elpasolite K$_{2}$NaScF$_{6}$ (No. 225); r2SCAN (remark: without LO-TO splitting); highest Γ-point phonon frequency 540 1/cm
zirconium(IV) bromide (ZrBr$_{4}$) (No. 13); r²SCAN+rVV10 (remark: without LO-TO splitting); highest Γ-point phonon frequency 287 1/cm
RbGeBrCl$_{2}$ (No. 33); r2SCAN (remark: without LO-TO splitting); highest Γ-point phonon frequency 288 1/cm
RbSc2NTe2 (P4/mmm); r2SCAN (remark: without LO-TO splitting); highest Γ-point phonon frequency 381 1/cm
2H-stannic sulfide (No. 164); r²SCAN+rVV10 (remark: without LO-TO splitting); highest Γ-point phonon frequency 344 1/cm [lab value: highest zone-centre phonon 339 cm⁻¹ (single crystal, room-temperature far-infrared reflectivity)]
GaPO4 (C2221); r²SCAN+rVV10 (remark: without LO-TO splitting); highest Γ-point phonon frequency 1173 1/cm
NaZr$_{2}$N$_{3}$ (No. 71); r2SCAN (remark: without LO-TO splitting); highest Γ-point phonon frequency 624 1/cm
KSb$_{5}$S$_{8}$ (No. 7); r²SCAN+rVV10 (remark: without LO-TO splitting); highest Γ-point phonon frequency 348 1/cm